First-principles data

ordered MoSe₁.₂₅Te₀.₇₅ (Pm, No. 6) | r²SCAN+D3(BJ) | cell length a 5.860 Å | unit-cell parameter b 3.388 Å | lattice parameter c 13.57 Å | calculated density 7.161 g/cm3 | mean distance to the closest neighbouring atom 2.573 Å | β angle of the conventional unit cell 90.85 deg
SnSeO₅ (Pnma, No. 62) | HSEsol | calculated electronic band gap 1.14 eV
ordered Sc₀.₂₅Ga₀.₂₅Al₀.₅N (P3m1, No. 156), P3m1 order with 20% unlike pairs | GGA-PBEsol | cell length a 3.218 Å | lattice parameter c 10.33 Å | calculated density 4.025 g/cm3 | mean distance to the closest neighbouring atom 1.929 Å
orthorhombic GeS | HSE06@PBE | calculated E_g^dir 1.814 eV; vs experiment: smallest direct gap = 1.6 eV (single crystal, room-temperature absorption)